Calculated properties

Crystal  Symmetry  System  observed  Theory  Remark  Result
BaCo2As2 (barium cobalt arsenide)  I4/mmm, no. 139  -  -  PBEsol  -  DOS within ~0.2 eV of EF 0.976 states/eV per atom
K2MnCl4Br2  I4/mmm, no. 139  -  -  WC  doubtful  hole conductivity effective mass (directional harmonic mean) 1.171 m_e
Pd-Ni compound Pd2Ni  I4/mmm, no. 139  AFM stacking of FM (001) layers  -  PBEsol  -  a 2.716 angstrom; lattice parameter c 10.79 angstrom; ρ 11.32 g/cm³; mean nearest-neighbor separation 2.563 angstrom
LiSr2AgP2 (lithium strontium silver phosphide)  Amm2, no. 38  -  -  MS2  doubtful: it includes the strain energy of another functional's geometry  energy per atom referenced to the P-6m2 atomic arrangement -1.508 meV atom⁻¹
CoFeBi2O8 (cobalt iron bismuth oxide)  Cmmm, no. 65  +2.25% (100) biaxial strain, out-of-plane dimension fixed  -  PBEsol  -  DOS within ~0.4 eV of EF 0.467 states/eV per atom; degree of spin polarisation around EF -49.06 %; max. atomic spin moment ms 2.118 μB; E(ε) − E(0) 11.66 meV atom⁻¹; mean biaxial stress (tension positive) 7.255 GPa
B2NAs  P3m1, no. 156  -  -  r2SCAN+rVV10  -  E_form 0.29 eV per atom
WSSe  P-3m1, no. 164  -  -  rVV10  doubtful: it includes the strain energy of another functional's geometry  energy per atom referenced to the P3m1 atomic arrangement 0.128 meV atom⁻¹
AgCuAl2S4 (silver copper aluminum sulfide)  I-42m, no. 121  -  -  WC  -  effective mass of electrons 0.21 m_e
MgSb2O6  P-31m  -  MgSb2O6 (P42/mnm): volume = 10.97 Å³/atom (diffraction)  vdW-DF3-opt1  -  V/N 11.8 Å3/atom
C4H11NO2Te  Pmn21  at 6 GPa  -  r2SCAN+D3(BJ)  -  d_max from H to its first coordination shell 1.093 angstrom; (V − V0)/V0 -20.66 %
VAsSiO  Pmma, no. 51  -  -  PET-OMat-S (machine-learned potential)  -  frequency of the lowest Γ-point optical mode (negative values denote imaginary frequencies) -47.97 1/cm
Al7N2P3As2  R3m  -  -  PBEsol  -  E_form -0.50 eV per atom